Calculated properties

Within rVV10, hexagonal F (space group P6₃/m, #176) (at 1 GPa) is found to have a lowest Γ-point phonon frequency excluding acoustic modes (imaginary reported as negative) of -72.46 cm^-1.
tetragonal BaCaAlAu₂ (space group I-4m2, #119) (on the lattice of BaCaMgAu2) was studied in r²SCAN, where its average distance from each atom to its closest neighbor equals 3.054 Å and its average Al-site bond length (8 nearest neighbors) equals 3.095 Å.
orthorhombic Li₃TlI₄ (space group Cmmm, #65) was studied in r²SCAN, where its enthalpy of formation equals -1.29 eV per atom.
Within PET-MAD-S 1.6 (machine-learned potential), orthorhombic Na₂Al₂Po₃Te (space group Fmm2, #42) is found to have an atomic volume of 31.4 Å³ per atom.
Within PET-OMAD-S (machine-learned potential), orthorhombic Hg₂ZnSeTe₂ (space group Imm2, #44) (-1.2% uniaxial strain along [100]) is found to have an atomic volume of 30.1 Å³ per atom.
Within r²SCAN, wurtzite AlP (space group P63mc) (+1.6% biaxial strain in the (0001) plane, other dimensions held) is found to have an energy relative to the unstrained structure of 7.180 meV per atom and a mean in-plane normal stress in the tension-positive convention of 3.405 GPa.
orthorhombic Zn₃STe₂ (space group Imm2, #44) was studied in PET-OMAD-S (machine-learned potential), where its enthalpy of formation equals -0.51 eV per atom.
tetragonal NbPtAl₂ (space group P4/mmm, #123) was studied in PBEsol (remark: without LO-TO splitting), where its highest-frequency Γ mode without LO–TO splitting equals 342 cm^-1.
tetragonal CaZnSi (space group P4/nmm, #129) was studied in r²SCAN, where its atomic volume equals 20.4 Å³ per atom.
VAsO5 (space group P4/nmm) was studied in BEEF-vdW, where its atomic volume equals 14.0 Å³ per atom. In experiments on VAsO5 (P21/c), the volume is 11.92 Å³/atom (298 K, diffraction).
Within r²SCAN, huanzalaite (MgWO₄) is found to have an atomic volume of 10.9 Å³ per atom. As measured, MgWO4 (P2/c) has a volume of 11.00 Å³/atom (diffraction).
Within HSE06, CuAu3Sn4Sb4 (space group P-43m) is found to have a Hill shear modulus of 10.94 GPa, an aggregate Young's modulus Y (VRH) of 31.24 GPa, a maximum phonon frequency at Γ (simulation cell) of 125.4 cm^-1, a ΔE_mix vs. F-43m AuSnSb and F-43m CuSnSb of 8.619 meV per atom and a Poisson's ratio ν_H in the Hill approximation of 0.427.
trigonal GaAlPSb (space group P3m1, #156) was studied in PET-OMat-S (machine-learned potential) (remark: without LO-TO splitting), where its highest-frequency Γ mode without LO–TO splitting equals 365 cm^-1.
Cu2SnTe3 (space group Imm2) (-0.8% biaxial strain in the (001) plane) was studied in LAK, where its N(E) within ~0.2 eV of E_F equals 0.065 states/eV per atom.
Within HSE06+D3(BJ), trigonal Sn₃GeS₂Se₆ (space group P3m1, #156) is found to have a calculated smallest valence-to-conduction band gap at the same k-point of 1.169 eV and a reciprocal of the direction-averaged inverse hole effective mass of 0.661 mₑ.
Within r²SCAN, cubic Au (space group Fm-3m, #225) (+1.5% uniaxial strain along [111]) (remark: doubtful: the k-mesh, or the interpolation on it, may be too coarse) is found to have an atomic volume of 17.6 Å³ per atom. Measurements on unstrained Au (Fm-3m) find a volume of 16.88 Å³/atom (293 K, diffraction).
monoclinic Cd₂Pb₂SeS₃ (space group C2, #5) was studied in HISS (remark: without LO-TO splitting), where its highest-frequency Γ mode without LO–TO splitting equals 255 cm^-1.
Within HSE06, CdIn4P4Se (space group R3m) (remark: without LO-TO splitting) is found to have a highest-frequency Γ mode without LO–TO splitting of 331 cm^-1.
Within HSE12s, monoclinic Hf₃N₄ (space group C2/m, #12) (-0.75% biaxial strain in the (001) plane) is found to have a calculated smallest valence-to-conduction band gap at the same k-point of 1.973 eV. As measured, unstrained Hf3N4 (cubic Th3P4 type, I-43d) has a band gap of 1.8 eV (nearly direct; spectroscopy combined with theory, soft X-ray spectroscopy).
Within PBEsol, triclinic CaHgIn₂F₁₀ (space group P-1, #2) (remark: doubtful) is found to have a reciprocal of the direction-averaged inverse hole effective mass of 4.457 mₑ.
rhombohedral CuNiSn₄ (space group R-3m, #166) was studied in HSE06, where its lowest Γ-point phonon frequency excluding acoustic modes (imaginary reported as negative) equals 65.67 cm^-1.
rhombohedral In₃Al₄P₄As₃ (space group R3m, #160) was studied in optB88-vdW, where its atomic volume equals 24.2 Å³ per atom.
Within PBEsol, tetragonal PtNiGe (space group P4/nmm, #129) is found to have an enthalpy of formation of -0.42 eV per atom.
trigonal Al₃PAs₂ (space group P3m1, #156) (+2% uniaxial strain along [1-100], other dimensions held) was studied in PBEsol, where its energy relative to the unstrained structure equals 3.722 meV per atom and its uniaxial stress σ (positive in tension) equals 2.706 GPa.